Simulation summary

[mBJ] tetragonal YScAl₂O₆ (No. 121): theoretical bandgap = 4.17 eV
[LDA] monoclinic ordered Sn₀.₅Ge₀.₅S (No. 8): E_form = -0.43 eV/atom
[PET-OMat-S (machine-learned potential)] Li3Fe3PdO8 (R-3m): volume = 10.2 Å³ per atom
[PBEsol] trigonal ordered Cd₀.₅Zn₀.₅Te (No. 156): volume = 31.0 Å³ per atom
[PBE] orthorhombic Cs₂Se (No. 62): E_form = -1.07 eV/atom
[MACE-MPA-0 (machine-learned potential)] trigonal ordered CuIn₀.₅Ga₀.₅O₂ (No. 164): volume = 12.9 Å³ per atom
[r2SCAN0] CuPt-ordered GaP₀.₅As₀.₅: theoretical bandgap = 2.79 eV [measured: GaP0.5As0.5 (alloy, F-43m): band gap 2.0 eV (300 K)]
[GW (G₀W₀@PBE)] h-BN (P63/mmc), +1.5% biaxial strain in the (0001) plane, other dimensions held: theoretical bandgap = 4.89 eV [measured: unstrained BN (hexagonal, P63/mmc): band gap 5.95 eV]
[rigid-ion Morse (force field)] gahnite (ZnAl₂O₄), (001) plane strained biaxially by -2.4%: strain energy = 8.292 meV atom⁻¹, half-trace of the in-plane stress tensor (compression negative) = -6.136 GPa
[PBEsol] rhombohedral ordered YIn₀.₅Ga₀.₅O₃ (No. 146), +4.5% [11̄00]/[0001] shear strain: strain energy = 4.967 meV atom⁻¹, shear component of the stress tensor = 2.711 GPa
[PET-OMat-S (machine-learned potential)] cubic LaFeAl₂O₆ (No. 225) (remark: not the ground state): volume = 10.5 Å³ per atom
[LDA] rhombohedral AgNCO (No. 160), at the lattice parameters of NaNCO: theoretical bandgap = 1.58 eV
[rev-vdW-DF2] 1T-SnSe2 (P-3m1): volume = 26.9 Å³ per atom [measured: volume 25.74 Å³/atom (diffraction)]
[PBE] MoSSe, atomically thin sheet (remark: doubtful): VBM depth below vacuum = 6.03 eV
[PET-OMat-S+D3(BJ) (machine-learned potential)] Mo2Se3Te (P3m1), +1.5% biaxial strain in the (0001) plane: strain energy = 5.726 meV atom⁻¹, half-trace of the in-plane stress tensor (compression negative) = 2.880 GPa
[PBE] L12 MnPt₃ (No. 221), P = 12 GPa: magnetic moment = 1.04 μB/atom [measured: MnPt3 (Cu3Au type, Pm-3m) at ambient pressure: saturation moment per atom 1.03 μB (77 K)]
[r2SCAN] rhombohedral CoRu (No. 166) (remark: doubtful: it includes the strain energy of another functional's geometry): E_form = 0.26 eV/atom
[MACE-MPA-0 (machine-learned potential)] Mg3Cd2Zn3O8 (P3m1), +1.5% uniaxial strain along [1-100]: volume = 13.4 Å³ per atom
[PET-OMat-S (machine-learned potential)] rhombohedral ordered Cd₀.₅Zn₀.₅O (No. 160), uniaxially strained by +3% along [0001], zero transverse strain (remark: without LO-TO splitting): ω_max(Γ) = 489 1/cm
[PBE] Fe2Pt3Ni3 (Cmmm): volume = 13.1 Å³ per atom
[r2SCAN+D3(BJ)-ATM] TaNbV2O10 (Pm), +2.4% biaxial strain in the (100) plane, other dimensions held: theoretical bandgap = 1.95 eV
[LDA] monoclinic TiWGa₆ (No. 12): mean density of states in a window of roughly ±0.2 eV centred on EF = 0.300 states/eV per atom
[MACE-MPA-0 (machine-learned potential)] WCo3PtNi3 (P-4m2): stiffness matrix element C44 = 139.9 GPa, Voigt-Reuss-Hill Poisson ratio ν_VRH = 0.281, polycrystalline longitudinal elastic wave velocity vl = 5.381 km s⁻¹, transverse acoustic velocity vT in polycrystalline form = 2.970 km s⁻¹, elastic Debye temperature θD = 430.4 K
[PET-OMat-S+D3(BJ) (machine-learned potential)] trigonal In₆As₅N (No. 157): minimum optical phonon frequency ω_min at the Γ point (imaginary modes negative) = 39.71 1/cm
[PBE] orthorhombic SrNi₃Tl₃ (No. 59): magnetic moment = 0.00 μB/atom
[MACE-MPA-0 (machine-learned potential)] tetragonal LaNbC₂ (No. 123) (remark: without LO-TO splitting): ω_max(Γ) = 539 1/cm
[AM05] RbI3 (I4/mmm): ⟨vF⟩ = 4.858 10⁵ m/s
[PBEsol] orthorhombic CrNbS₄ (No. 65), uniaxially strained by +2% along [001], zero transverse strain: mean nearest-neighbor separation = 2.345 Å, shortest Cr–neighbor distance in the first coordination shell = 2.307 Å, longest Cr–X distance (X = first-shell neighbor) = 2.367 Å
[HSE06@PBE] tetragonal Pb₂HfSnO₆ (No. 123): theoretical direct band gap = 3.628 eV
[PBE] tetragonal AgCuAl (No. 107): crystal density = 7.421 g/cm³, mean nearest-neighbor separation = 2.623 Å, lattice parameter along the a axis = 3.155 Å, unit-cell edge length c = 8.917 Å, average Ag-site bond length (12 nearest neighbors) = 2.833 Å
[PBE] rhombohedral Hf₂Zr₂CN₃ (No. 166), (0001) plane strained biaxially by +1.5%: volume = 12.4 Å³ per atom
[PET-OMAD-S (machine-learned potential)] orthorhombic MgCl₂ (No. 58): minimum optical phonon frequency ω_min at the Γ point (imaginary modes negative) = 47.39 1/cm